DFT results

## UAuSb2 (P4/nmm)
BEEF-vdW results
remark: not the ground state
volume: 25 Å³ per atom

## CaIrO3-type Al2O3, under an applied pressure of 1.5 GPa
HSE06 results
volume: 8 Å³ per atom
experiment: Al2O3 (R-3c) at ambient pressure: volume = 8.49 Å³/atom (diffraction)

## Y2GaInN4 (Cmmm)
r2SCAN results
volume: 13 Å³ per atom

## SnGe4S3Te2 (R3m), +2.4% (0001) biaxial strain
PET-OMAD-S (machine-learned potential) results
volume: 23 Å³ per atom